Calculated properties

LiCuTi2O3 in P4/mmm by DFT-r2SCAN -> magnetic moment 0.0 μB/atom
SrSnN2 in I-42d by r²SCAN+rVV10, averaged at 300 K -> mean hole mass 0.92 mₑ
Ca2HgN2 in I4/mmm by r²SCAN+rVV10 -> density 6.07 g/cm³, cohesive energy 3.68 eV/atom, states at Fermi level 0.065 per eV per atom
stannite Cu2CdSnSe4 in I-42m by r²SCAN+rVV10 -> volume 24 Å³/atom [measured: volume = 24.26 Å³/atom (diffraction)]
orthorhombic In2AuCa in No. 63 by r²SCAN+rVV10 -> density 8.34 g/cm³, energy above competing phases -23 meV/atom, cohesive energy 3.47 eV/atom, states at Fermi level 0.26 per eV per atom
Sc2TcCo in Fm-3m by DFT-r2SCAN -> density 6.26 g/cm³, energy above competing phases 136 meV/atom, cohesive energy 4.90 eV/atom, states at Fermi level 0.60 per eV per atom
monoclinic NbNa2SbO6 in No. 14 by DFT-r2SCAN -> electronic permittivity 4.35, lowest optical vibration at Γ 106 cm⁻¹, highest vibration at Γ, with the longitudinal shift 880 cm⁻¹, mean frequency of the polar vibrations 214 cm⁻¹
rhombohedral ThPb2Si2O8 in No. 166 by DFT-HSE06 -> computed least direct gap 5.19 eV
orthorhombic Sn4Mo3Y2 in No. 71 by DFT-PBEsol -> volume 22 Å³/atom
hexagonal Sc3B4S in No. 187 by phonons alone in r²SCAN, at 300 K -> mean free path of electrons at 300 K in r2SCAN 9.8 nm
trigonal Al2YGe2 in No. 164 by DFT-r2SCAN -> density 4.63 g/cm³, energy above competing phases -22 meV/atom, cohesive energy 4.30 eV/atom, states at Fermi level 0.29 per eV per atom
hexagonal BeLaSi in No. 187 by DFT-PBE -> volume 20 Å³/atom
monoclinic K2NbO4H in No. 4 by r²SCAN, of the electrons alone, at long wavelengths -> refractive index 1.922, birefringence 0.236
rhombohedral Y2Br3Cl3 in No. 146 by DFT-HSE06 -> computed least direct gap 5.54 eV
tetragonal Na2KBN2 in No. 139 by derived from HSE06 and from r²SCAN's bands fitted to HSE06's (with spin-orbit coupling) -> computed band gap with spin-orbit coupling 3.05 eV
orthorhombic CdAu2Rb2 in No. 71 by phonons alone in PBEsol, at 300 K -> mean free path of electrons at 300 K 12.6 nm